DFT results

r2SCAN predicts that PuIrGe2 (Immm, orthorhombic) has a shear modulus of 58 GPa and a Young's modulus of 150 GPa.
r2SCAN+rVV10 gives the (101) surface of InBi (P4/nmm) a work function of 4.2 eV.
r2SCAN predicts that YPdZn (P-62m) has a formation energy of -0.8 eV per atom.
r2SCAN predicts that alpha-gallium oxide has a volume of 10 Å³ per atom. Experiment gives Ga2O3 (C2/m) a volume of 10.44 Å³/atom (273 K, diffraction).
r2SCAN+rVV10 predicts that GdRhZn (Pnma, orthorhombic) has a formation energy of -0.7 eV per atom.
r2SCAN gives CaZn2 (10-11) (P63/mmc, hexagonal) a surface energy of 0.9 J/m².
the study of adsorption in HSE06 (starting from r2SCAN+rVV10's structures) gives tetradymite-type Sb2Te2Se (0001) (remark: at this coverage) an adsorption energy of H by HSE06 of 1.33 eV.
the study of a defect in DD-RSH-CAM (with r2SCAN's lattice and size correction) gives Ba on Sr's site in BaSrTi2O6 (I4mm) a defect's donor level by DD-RSH-CAM, below the conduction-band bottom of 3.49 eV and a defect's deepest level by DD-RSH-CAM, from the nearer band edge of 0.87 eV.
r2SCAN+rVV10 gives CoGa15Si8Te8 (C2, monoclinic) a density of 4.86 g/cm³, an energy above competing phases of 112 meV/atom and a cohesive energy of 3.54 eV/atom.
r2SCAN+U gives a neutral Mn vacancy in Y2MnFeO6 (P21/c) (Mn-rich) a formation energy of 3.8 eV.
r2SCAN predicts that alpha-ditungsten carbide (P-3m1, trigonal) has a formation energy of 0.1 eV per atom. In experiments on it, the formation enthalpy is -26.4 kJ/mol, or -0.0912 eV/atom (298 K).
r2SCAN gives TiPt7 (I4/mmm, tetragonal) a magnetic moment of 0.0 μB per atom.
the study of a defect (r2SCAN, against HSE06's band edges) gives interstitial Cu in Hf3ZrO8 (P-1) a defect's formation energy in mid-gap, under the growth that favours it of 2.45 eV and a mid-gap cost of interstitial Cu from its element of 2.45 eV.
vdW-DF-cx gives 1T-chromium ditelluride a formation energy of -0.2 eV per atom.
r2SCAN gives La3BiO6 (0001) (R-3, rhombohedral) a surface energy of 0.6 J/m².
r2SCAN+U predicts that Y3VO6 (Cmc21, orthorhombic) has a theoretical least direct gap of 1.81 eV and a theoretical band gap with spin-orbit coupling of 1.79 eV.
r2SCAN gives BiTi8O7 (Cmmm, orthorhombic) a bulk modulus of 165 GPa.
r2SCAN gives C5N6 (P3221, trigonal) a bulk modulus of 6 GPa.
a search for surface states (r2SCAN) gives CuNbO3 (Cmcm) (remark: a learned potential puts a cut that couldn't be used 0.24 J/m² lower; the crystal distorts in a learned potential) a theoretical reach of empty surface states into the gap of 0.00 eV, a theoretical reach of filled surface states into the gap of 0.00 eV and a theoretical part of the gap that surface states fill of 0.00 eV.
HSE06 gives rhombohedral La2NiMnO6 (R-3) a theoretical band gap of 2.9 eV. In experiments on La2NiMnO6 (phase not stated), the band gap is 1.08 eV (direct).
r2SCAN+rVV10 gives Na2HgSiTe4 (I-4) a formation energy of -0.5 eV per atom.
r2SCAN gives Ag3SF (11-20) (R3, rhombohedral) a surface energy of 0.2 J/m².
r2SCAN gives Na2TlGdCl6 (R-3, rhombohedral) a bulk modulus of 20 GPa.
r2SCAN predicts that Heusler LiNi2Ge (remark: the magnetic order is undecided) has a magnetic moment of 0.1 μB per atom.